At the DFT (PBEsol) level, copper antimony ditelluride (P3m1, #156) shows a lattice constant a of 4.253 Å, a lattice constant c of 7.768 Å, a density of 6.012 g/cm³ and a mean distance to the nearest neighbour of 2.640 Å. According to r2SCAN meta-GGA, AgCuPdSn (R3m, #160) has a lattice constant a of 4.510 Å, a lattice constant c of 22.22 Å, a density of 10.10 g/cm³, a mean distance to the nearest neighbour of 2.664 Å, a shortest distance from Ag to its first shell of neighbours of 2.614 Å and a longest distance from Ag to its first shell of neighbours of 3.401 Å. According to rev-vdW-DF2, orthorhombic tin(II) fluoride has a lattice constant a of 4.674 Å, a lattice constant b of 5.381 Å, a lattice constant c of 8.240 Å, a density of 5.022 g/cm³, a mean distance to the nearest neighbour of 2.147 Å and a shortest distance from Sn to its first shell of neighbours of 2.141 Å. In experiments on SnF2 (P212121), a = 4.989, b = 5.139, c = 8.478 Å (diffraction, on the paper's own axes). In experiments on SnF2 (C2/c), the density is 4.85 g/cm³ (293 K). At the DFT (PBEsol) level, Sr2RuSnO6 (I4/m) (+0.8% biaxial strain in the (001) plane) shows a lattice constant a of 5.631 Å, a lattice constant c of 8.072 Å, a density of 6.370 g/cm³, a mean distance to the nearest neighbour of 2.112 Å, a shortest distance from Sn to its first shell of neighbours of 2.063 Å and a longest distance from Sn to its first shell of neighbours of 2.066 Å. According to rev-vdW-DF2, CoSbO₃ (P4mm, #99) has a lattice constant a of 3.645 Å, a lattice constant c of 4.728 Å, a density of 6.046 g/cm³, a mean distance to the nearest neighbour of 1.933 Å, a shortest distance from O to its first shell of neighbours of 1.758 Å and a longest distance from O to its first shell of neighbours of 2.202 Å. According to r2SCAN+rVV10, HfPtSe₄ (C2/m, #12) has a lattice constant a of 13.52 Å, a lattice constant b of 3.728 Å, a lattice constant c of 6.209 Å, a density of 7.996 g/cm³, a mean distance to the nearest neighbour of 2.567 Å and a β of the conventional cell of 113.8 °. According to DFT (PBEsol), layered perovskite rubidium tetrafluoromanganate(II) (-0.75% biaxial strain in the (001) plane) has a lattice constant a of 4.181 Å, a lattice constant c of 13.81 Å, a density of 4.152 g/cm³, a mean distance to the nearest neighbour of 2.291 Å, a shortest distance from Mn to its first shell of neighbours of 2.091 Å and a longest distance from Mn to its first shell of neighbours of 2.106 Å. In the lab, unstrained Rb2MnF4 (K2NiF4 type, I4/mmm) shows a density of 3.95 g/cm³ (293 K, pycnometry). In the lab, unstrained Rb2MnF4 (tetragonal, I4/mmm) shows a = 4.25, c = 13.92 Å (X-ray powder diffraction). At the PBE+D3(BJ) level, HfSnS₄ (P3m1, #156) (-1% biaxial strain in the (0001) plane) shows a lattice constant a of 3.599 Å, a lattice constant c of 11.74 Å, a density of 5.367 g/cm³, a mean distance to the nearest neighbour of 2.551 Å, a shortest distance from Hf to its first shell of neighbours of 2.540 Å and a longest distance from Hf to its first shell of neighbours of 2.541 Å. According to DFT (PBEsol), Mo₅RuAl₂ (P4̄m2, #115) (+0.8% biaxial strain in the (110) plane) has a lattice constant a of 4.895 Å, a lattice constant c of 4.955 Å, a density of 8.877 g/cm³, a mean distance to the nearest neighbour of 2.518 Å, a shortest distance from Al to its first shell of neighbours of 2.721 Å and a longest distance from Al to its first shell of neighbours of 2.778 Å. At the DFT (PBEsol) level, Ag₂NiSn (Pmn2₁, #31) shows a lattice constant a of 4.557 Å, a lattice constant b of 4.826 Å, a lattice constant c of 5.862 Å, a density of 10.13 g/cm³, a mean distance to the nearest neighbour of 2.745 Å and a shortest distance from Ag to its first shell of neighbours of 2.738 Å. At the r2SCAN meta-GGA level, Si₂GeO₆ (C222, #21) shows a lattice constant a of 5.119 Å, a lattice constant b of 9.024 Å, a lattice constant c of 5.658 Å, a density of 2.856 g/cm³ and a mean distance to the nearest neighbour of 1.623 Å. At the DFT (PBEsol) level, ScInN2 (C2/m) (+2% biaxial strain in the (001) plane) shows a lattice constant a of 17.06 Å, a lattice constant b of 3.295 Å, a lattice constant c of 5.535 Å, a density of 6.388 g/cm³, a mean distance to the nearest neighbour of 2.254 Å and a shortest distance from In to its first shell of neighbours of 2.257 Å.